BLYP run on rock-salt manganous sulfide finished: lattice constant a = 5.241 Å [experimental value: a = 5.21 Å (NaCl type (B1), 299 K)]
vdW-DF3-opt2 run on sillenite Bi12GeO20 finished: lattice constant a = 10.174 Å [experimental value: a = 10.146 Å (cubic, 298 K)]
B3LYP run on α-Bi2O2(SeO3) (Aem2) finished: lattice constant a = 11.881 Å, lattice constant b = 16.813 Å, lattice constant c = 5.567 Å [experimental value: a = 11.425, b = 16.244, c = 5.487 Å (293 K, diffraction, on the paper's own axes)]
PBEsol run on BiTeCl (P63mc) finished: lattice constant a = 4.229 Å, lattice constant c = 12.697 Å [experimental value: a = 4.241 Å]
PBE run on Ge2Na2S6Zn (Cc) (remark: it relaxed far from the starting structure) finished: lattice constant a = 7.460 Å, lattice constant b = 12.581 Å, lattice constant c = 11.813 Å, cell angle β = 103.12 degrees
r2SCANh run on CsCl-type CoHf finished: lattice constant a = 3.188 Å [experimental value: a = 3.165 Å (primitive cubic, powder, mechanically alloyed)]
r2SCANh run on ZrSe3 (P21/m) finished: lattice constant a = 5.495 Å, lattice constant b = 3.773 Å, lattice constant c = 9.738 Å, cell angle β = 97.66 degrees [experimental value: a = 5.411, b = 3.749, c = 9.44 Å (on the paper's own axes)]
OFR2 run on Hg3S4Tl2 (C2/c) finished: lattice constant a = 11.598 Å, lattice constant b = 6.696 Å, lattice constant c = 13.082 Å, cell angle β = 114.68 degrees
vdW-DF3-opt2 run on lacunar spinel GaSe8V4 (F-43m) finished: lattice constant a = 10.138 Å [experimental value: a = 10.135 Å (diffraction)]
vdW-DF-cx run on iodargyrite (silver monoiodide) finished: lattice constant a = 4.589 Å, lattice constant c = 7.506 Å [experimental value: a = 4.592, c = 7.51 Å (wurtzite)]
r2SCANh run on manganese(II) aluminate spinel (Fd-3m) finished: lattice constant a = 8.174 Å [experimental value: a = 8.241 Å (spinel)]
LAK run on bertrandite Be4H2O9Si2 finished: lattice constant a = 8.725 Å, lattice constant b = 15.291 Å, lattice constant c = 4.584 Å [experimental value: a = 8.713, b = 15.268, c = 4.568 Å (diffraction, on the paper's own axes)]
revPBE run on HgCl (I4/mmm) (remark: it relaxed far from the starting structure) finished: lattice constant a = 5.548 Å, lattice constant c = 11.249 Å [experimental value: a = 4.46, c = 10.91 Å (HgCl type)]
B3LYP run on KV2O4(IO3)3 (Ima2) finished: lattice constant a = 13.809 Å, lattice constant b = 10.846 Å, lattice constant c = 8.412 Å [experimental value: a = 14.136, b = 10.201, c = 8.064 Å (293 K, diffraction, on the paper's own axes)]
vdW-DF2 run on chalcopyrite LiGaTe2 (I-42d) finished: lattice constant a = 6.533 Å, lattice constant c = 12.415 Å [experimental value: a = 6.338, c = 11.701 Å (chalcopyrite, 300 K, powder XRD)]
HSE06 run on Mn3B4 (Immm) finished: lattice constant a = 3.006 Å, lattice constant b = 3.224 Å, lattice constant c = 12.959 Å [experimental value: a = 2.96, b = 3.032, c = 12.86 Å (diffraction, on the paper's own axes)]
revPBE+D3 run on gamma-titanium monoaluminide (P4/mmm) finished: lattice constant a = 2.763 Å, lattice constant c = 3.983 Å [experimental value: TiAl (tetragonal P4/mmm): a = 2.831, c = 4.067 Å (phase in multiphase Ta-doped Ti-Al alloy, XRD Rietveld refinement)]
optB88-vdW run on HgCr2S4 (Fd-3m) finished: lattice constant a = 10.328 Å [experimental value: a = 10.256 Å (normal cubic spinel, 300 K, powder XRD)]
LAK run on Er2CdS4 (Fd-3m) finished: lattice constant a = 11.260 Å [experimental value: a = 11.19 Å (spinel)]
AM05 run on cobalt triantimonide skutterudite finished: lattice constant a = 8.975 Å [experimental value: a = 9.034 Å (skutterudite, powder X-ray diffraction reference card)]
r2SCAN run on C15 GdFe2 (Fd-3m) finished: lattice constant a = 7.381 Å [experimental value: a = 7.4 Å (X-ray diffraction)]
PBE run on D022 VAl3 (I4/mmm) finished: lattice constant a = 3.768 Å, lattice constant c = 8.312 Å [experimental value: a = 3.78, c = 8.321 Å (diffraction)]
BEEF-vdW run on C15 ZrCr2 (Fd-3m) finished: lattice constant a = 7.147 Å [experimental value: a = 7.207 Å (C15)]
optB86b-vdW run on filled skutterudite P12PrRu4 finished: lattice constant a = 8.085 Å [experimental value: a = 8.042 Å (filled skutterudite)]
r2SCAN+D4 run on B3NO10Pb3 (Pnma) finished: lattice constant a = 10.317 Å, lattice constant b = 7.951 Å, lattice constant c = 11.115 Å [experimental value: a = 10.348, b = 7.891, c = 11.212 Å (293 K, diffraction, on the paper's own axes)]
r2SCAN run on K2Cd(CN)4 (potassium cadmium cyanide) (Fd-3m) finished: lattice constant a = 12.868 Å [experimental value: a = 12.87 Å (H1_1 (spinel type), diffraction)]
revTPSS run on tolbachite (CuCl2) (C2/m) (remark: it relaxed far from the starting structure) finished: lattice constant a = 6.988 Å, lattice constant b = 3.295 Å, lattice constant c = 8.657 Å, cell angle β = 121.42 degrees [experimental value: a = 6.897, b = 3.296, c = 6.816 Å (monoclinic layered, 293 K, x-ray powder diffraction, on the paper's own axes)]
PBEsol run on Ca4Al6WO16 (I-43m) finished: lattice constant a = 9.367 Å [experimental value: a = 9.29 Å (diffraction)]
PBE run on NaBO2 (sodium metaborate) (R-3c) finished: lattice constant a = 11.988 Å, lattice constant c = 6.602 Å [experimental value: a = 11.93, c = 6.46 Å]
PBEsol run on CrB-type nickel monoboride finished: lattice constant a = 2.890 Å, lattice constant b = 7.307 Å, lattice constant c = 2.970 Å [experimental value: a = 2.93 Å (oC8, on the paper's own axes)]
B3LYP run on rock-salt lithium bromide finished: lattice constant a = 5.570 Å [experimental value: a = 5.501 Å (298 K)]
revPBE+D3 run on Ni5Pr (P6/mmm) finished: lattice constant a = 4.907 Å, lattice constant c = 3.921 Å [experimental value: a = 4.95, c = 3.97 Å (Zn5Ca type)]